Simulation summary

* orthorhombic In2BAs3 in Imm2: PBEsol formation energy 0.03 eV per atom
* tetragonal CsInS2 (cesium indium sulfide) in I-42d: PBEsol formation energy -0.94 eV per atom
* tetragonal ordered AgCl0.75Br0.25 in P4/mmm: PBEsol formation energy -0.27 eV per atom
* orthorhombic SrZrO3 (strontium zirconium oxide) in Cmcm: LAK (remark: doubtful: it includes the strain energy of another functional's geometry) formation energy -3.64 eV per atom; vs experimental value: SrZrO3 (orthorhombic perovskite, Pnma): formation enthalpy = -1768 kJ/mol, or -3.664 eV/atom (powder, 298.15 K, emf third-law analysis combined with binary oxide data)